Simulation summary

According to AM05, BaAl2TiO6 in P4/mmm has a theoretical lowest direct bandgap of 0.906 eV.
At the HSE06@PBE level, trigonal AlBN2 in P3m1, no. 156 shows a theoretical lowest direct bandgap of 6.370 eV.
According to DFT (PBEsol), Cs3TaNb2O9 in Cmmm has a theoretical lowest direct bandgap of 1.437 eV.
According to DFT (PBEsol), rhombohedral Sc3YO6 in R3, no. 146 (+0.8% uniaxial strain along [0001]) has a theoretical lowest direct bandgap of 4.307 eV.
At the HSE06@PBE level, monoclinic GaInO3 in Cm, no. 8 (-3% uniaxial strain along [010]) shows a theoretical lowest direct bandgap of 2.872 eV. Measurements on unstrained GaInO3 (β-Ga2O3 type, C2/m) find a band gap of 3.3 eV (approximate).
According to PBE0@PBE, orthorhombic ZnCdSSe in Pmc21, no. 26 (+2.4% uniaxial strain along [010]) has a theoretical lowest direct bandgap of 2.669 eV. Experiment gives Cd0.5Zn0.5S0.5Se0.5 (wurtzite, P63mc) a band gap of 2.43 eV (film, 300 K, optical transmission).
According to HSE06@PBE, tetragonal MgSn5O6 in P4mm, no. 99 (+1.5% biaxial strain in the (001) plane) has a theoretical lowest direct bandgap of 2.063 eV.
According to DFT-LDA, monoclinic SnSSe in Cm, no. 8 (+2% biaxial strain in the (001) plane, other dimensions held) has a theoretical lowest direct bandgap of 0.773 eV.
At the PBE+D3 level, β-SbO2 shows a theoretical lowest direct bandgap of 2.222 eV. In experiments on SbO2 (Pna21), the band gap is 3.26 eV (powder, UV-vis absorption at room temperature).
At the DFT-LDA level, tetragonal SnHfO4 in P4/mmm, no. 123 shows a theoretical lowest direct bandgap of 0.775 eV.
According to HSE06@PBE, monoclinic ZnCd3Se2Te2 in Cm, no. 8 (-3% uniaxial strain along [001]) has a theoretical lowest direct bandgap of 1.291 eV.
At the DFT (PBEsol) level, monoclinic Sn2GeSiO8 in C2, no. 5 shows a theoretical lowest direct bandgap of 2.637 eV.
At the DFT (PBE) level, monoclinic ZrHfSiGeO8 in Cm, no. 8 shows a theoretical lowest direct bandgap of 3.812 eV.
At the HSE06@PBE level, GeZrO3 in I4/m (at 0.5 GPa) shows a theoretical lowest direct bandgap of 3.186 eV.
According to revPBE+D3(BJ), InAgRb2Cl6 double perovskite has a theoretical lowest direct bandgap of 0.967 eV.
At the HSEsol level, tetragonal HfAl2MgO6 in P4/mmm, no. 123 shows a theoretical lowest direct bandgap of 4.564 eV.
At the GW (G₀W₀@PBE) level, ScInN2 in P3m1 (on the lattice of ScGaN2) shows a theoretical lowest direct bandgap of 2.654 eV.
At the GW (G₀W₀@PBE) level, cubic LiNaSiH6 in F-43m, no. 216 (+0.5% uniaxial strain along [111]) shows a theoretical lowest direct bandgap of 4.222 eV.
At the DFT (PBEsol) level, rhombohedral AlGa3AsSb3 in R3m, no. 160 (+3% biaxial strain in the (0001) plane, other dimensions held) (remark: doubtful: the gap is so narrow that the bands may be crossed or inverted) shows a theoretical lowest direct bandgap of 0.061 eV.
At the HSE06@PBE level, orthorhombic HfSi2O6 in C222, no. 21 (at 12 GPa) shows a theoretical lowest direct bandgap of 6.623 eV.
According to PBE0, InN in F-43m has a theoretical lowest direct bandgap of 1.006 eV. Experiment gives it a band gap of 0.61 eV (zincblende, direct).
According to HSE06@PBE, orthorhombic MgCdBr2I2 in Pmm2, no. 25 (+3.6% shear strain between [010] and [001]) has a theoretical lowest direct bandgap of 3.349 eV.
According to DFT (PBE), tetragonal Hf2CaPbO6 in P4/mmm, no. 123 has a theoretical lowest direct bandgap of 3.502 eV.
According to GLLB-SC, Sn3SiS4Se4 in P-3m1 has a theoretical lowest direct bandgap of 1.506 eV.
According to HSE06 hybrid DFT, trigonal PbAs2CSe5 in P3m1, no. 156 has a theoretical lowest direct bandgap of 0.406 eV.
According to HSE06 hybrid DFT, monoclinic Ti2SiO6 in C2, no. 5 has a theoretical lowest direct bandgap of 5.460 eV.
At the DFT (PBE) level, zincblende SiC shows a theoretical lowest direct bandgap of 4.581 eV. In experiments on it, the smallest direct gap is 6.0 eV (cubic, 300 K).
According to B3LYP, trigonal TiSnS2Se2 in P3m1, no. 156 (remark: doubtful: the step to a band edge, which was taken from another method's bands, may not hold here) has a theoretical lowest direct bandgap of 1.421 eV.
At the HSE06 hybrid DFT level, trigonal AgRbI2 in P-3m1, no. 164 shows a theoretical lowest direct bandgap of 3.499 eV.
According to DFT (PBE), tetragonal Ti2ZrHfO8 in I-4, no. 82 (+0.5% biaxial strain in the (001) plane) has a theoretical lowest direct bandgap of 3.238 eV.
According to DFT (PBEsol), tetragonal HfBa2O4 in I4/mmm, no. 139 (-1% uniaxial strain along [001]) has a theoretical lowest direct bandgap of 3.566 eV.
At the PBE0@PBE level, InGaAlN3 in Cm (-0.5% biaxial strain in the (001) plane) shows a theoretical lowest direct bandgap of 3.130 eV.